Computed values

- Ta2Si3C5 in P3m1, [0001] axis strained by -2.25%, remaining dimensions unchanged: r²SCAN (remark: without LO-TO splitting) highest optical phonon frequency at Γ 858 cm-1
- RuPt2 in P-3m1: r²SCAN (remark: without LO-TO splitting) highest optical phonon frequency at Γ 205 cm-1
- Cr2Rh in Fd-3m: HSE (remark: without LO-TO splitting) highest optical phonon frequency at Γ 293 cm-1
- 1T-tantalum(IV) selenide in P-3m1: r²SCAN+rVV10 (remark: without LO-TO splitting) highest optical phonon frequency at Γ 268 cm-1
- Y3Sc2InN6 in Cmmm: PET-OMAD-S (machine-learned potential) (remark: without LO-TO splitting) highest optical phonon frequency at Γ 552 cm-1
- Rb2O (rubidium(I) oxide) in P42/mnm: PET-MAD-S 1.6 (machine-learned potential) (remark: without LO-TO splitting) highest optical phonon frequency at Γ 259 cm-1
- Al2Se5 in I4/m, under uniaxial strain of +2% in the [100] direction: GGA-PBEsol (remark: without LO-TO splitting) highest optical phonon frequency at Γ 401 cm-1
- CsRb3TeHI in Imm2, applied [100]–[010] shear of +1.5%: GGA-PBEsol (remark: without LO-TO splitting) highest optical phonon frequency at Γ 698 cm-1
- VRhCoZn in I-4m2, at 20 GPa: PET-MAD-S 1.6 (machine-learned potential) (remark: without LO-TO splitting) highest optical phonon frequency at Γ 291 cm-1
- CoNi3Cu2Sn2 in Fmmm: HSE (remark: without LO-TO splitting) highest optical phonon frequency at Γ 258 cm-1
- B4N2PAs in P3m1, +1.5% shear strain between [11-20] and [0001]: GGA-PBEsol (remark: without LO-TO splitting) highest optical phonon frequency at Γ 987 cm-1
- Cu2AlBS4 in I-4, +0.8% biaxial strain in the (001) plane: HISS (remark: without LO-TO splitting) highest optical phonon frequency at Γ 662 cm-1
- CoPSe (cobalt phosphoselenide) in P213, fixed RhPSe cell: r²SCAN (remark: without LO-TO splitting) highest optical phonon frequency at Γ 361 cm-1
- AlAs (aluminium arsenide), applied [001]–[110] shear of +4.5%: r²SCAN (remark: without LO-TO splitting) highest optical phonon frequency at Γ 363 cm-1 [lab value: unstrained AlAs (zinc blende, F-43m): highest zone-centre phonon 363 cm⁻¹ (Raman)]
- CaCu4P2 in R-3m, (0001)-plane biaxial strain: +1%, cell clamped out of plane: r²SCAN (remark: without LO-TO splitting) highest optical phonon frequency at Γ 291 cm-1
- In3GaTe2SeS in Cm, +6.75% shear strain between [001] and [010]: HSE06+D3(BJ) (remark: without LO-TO splitting) highest optical phonon frequency at Γ 296 cm-1